Calculated properties

1. Hg<sub>2</sub>GeF<sub>6</sub> (C2/m): r2SCAN+rVV10 cell volume per atom 15.0 Å³/atom
2. intermetallic Sm<sub>4</sub>Mg<sub>13</sub>Ni<sub>4</sub>Cd<sub>3</sub> (Immm): r2SCAN meta-GGA cell volume per atom 21.4 Å³/atom
3. intermetallic MnNi<sub>2</sub>Be<sub>2</sub> (I4mm): r2SCAN meta-GGA cell volume per atom 9.8 Å³/atom
4. pollucite-type CsGaSi2O6 (I41/a, tetragonal): r2SCAN+rVV10 cell volume per atom 15.9 Å³/atom
5. K4Ta3O8(OH)2 (Amm2): r2SCAN meta-GGA cell volume per atom 12.1 Å³/atom
6. CuMgGeO<sub>4</sub> (Imma): r2SCAN meta-GGA cell volume per atom 10.2 Å³/atom
7. K2Cr4O13 (C2), no spin: r2SCAN meta-GGA cell volume per atom 17.6 Å³/atom; vs expt.: K2Cr4O13 (Pc): volume = 15.71 Å³/atom (173 K, diffraction)
8. CuSi<sub>2</sub>N<sub>3</sub> (Cmc2<sub>1</sub>): r2SCAN meta-GGA cell volume per atom 9.9 Å³/atom
9. K<sub>2</sub>Ag<sub>2</sub>F<sub>5</sub> (potassium silver fluoride) (P2<sub>1</sub>/m): r2SCAN meta-GGA cell volume per atom 17.4 Å³/atom
10. intermetallic RhIrPt (P3m1): r2SCAN meta-GGA cell volume per atom 14.4 Å³/atom
11. NaBe<sub>2</sub>F<sub>5</sub> (sodium beryllium fluoride) (Cm): r2SCAN+rVV10 cell volume per atom 11.3 Å³/atom
12. Na<sub>2</sub>Ta<sub>3</sub>Se<sub>9</sub> (sodium tantalum selenide) (Pm), NSP calculation: r2SCAN meta-GGA cell volume per atom 26.9 Å³/atom
13. Y<sub>6</sub>Ni<sub>16</sub>Si<sub>7</sub> (yttrium nickel silicide) (Fm-3m): r2SCAN meta-GGA cell volume per atom 13.8 Å³/atom
14. TiTaSe (titanium tantalum selenide) (P4/nmm): optB86b-vdW cell volume per atom 18.3 Å³/atom
15. intermetallic TaVW<sub>4</sub>Al<sub>2</sub> (P-4m2): r2SCAN meta-GGA cell volume per atom 15.4 Å³/atom
16. LaRhAl<sub>4</sub>Si<sub>2</sub> (lanthanum rhodium aluminum silicide) (P4/mmm): r2SCAN meta-GGA cell volume per atom 18.1 Å³/atom
17. HgHfF<sub>6</sub> (mercury hafnium fluoride) (P-6): r2SCAN+rVV10 cell volume per atom 12.7 Å³/atom
18. Li<sub>3</sub>Fe<sub>4</sub>Se<sub>4</sub> (lithium iron selenide) (Cmm2): r2SCAN meta-GGA cell volume per atom 17.8 Å³/atom
19. Ba2TiSnO6 (P4/mmm): GGA-PBE cell volume per atom 13.8 Å³/atom
20. NbFeCo2 (Fm-3m): r2SCAN meta-GGA cell volume per atom 13.1 Å³/atom
21. intermetallic CaIn<sub>2</sub>Bi<sub>2</sub> (P6<sub>3</sub>/mmc): r2SCAN+rVV10 cell volume per atom 33.7 Å³/atom
22. lanthanum tetraboride (LaB<sub>4</sub>) (P4/mbm): GGA-PBE cell volume per atom 11.2 Å³/atom; vs expt.: volume = 11.21 Å³/atom (diffraction)
23. bismuth dioxide (BiO<sub>2</sub>) (I4<sub>1</sub>/a): r2SCAN+D4 cell volume per atom 14.1 Å³/atom; vs expt.: BiO2 (P21/m): volume = 23.80 Å³/atom (298 K, diffraction)
24. NaO2 (Immm): r2SCAN meta-GGA cell volume per atom 12.8 Å³/atom; vs expt.: NaO2 (Pnnm): volume = 13.53 Å³/atom (diffraction)
25. intermetallic MnRhPdSn (F-43m): r2SCAN meta-GGA cell volume per atom 15.8 Å³/atom
26. MgGaSe<sub>2</sub>Br (P-3m1): r2SCAN+rVV10 cell volume per atom 24.8 Å³/atom
27. intermetallic TiNb (Cmmm): GGA-PBE cell volume per atom 17.6 Å³/atom
28. Cs3NiO3 (Amm2): r2SCAN meta-GGA cell volume per atom 24.9 Å³/atom
29. vanadium monoxide (VO) (Cmcm): r2SCAN+U+rVV10 cell volume per atom 9.9 Å³/atom; vs expt.: VO (Fm-3m): volume = 8.57 Å³/atom (diffraction)
30. potassium tetraiodozincate (K<sub>2</sub>ZnI<sub>4</sub>) (Cmcm): r2SCAN+rVV10 cell volume per atom 43.7 Å³/atom
31. intermetallic Mn<sub>3</sub>Co<sub>4</sub>Ga (P4/mmm): r2SCAN meta-GGA cell volume per atom 11.4 Å³/atom
32. Cs<sub>2</sub>Mn<sub>5</sub>O<sub>9</sub> (cesium manganese oxide) (P-3m1): GGA-PBEsol cell volume per atom 13.1 Å³/atom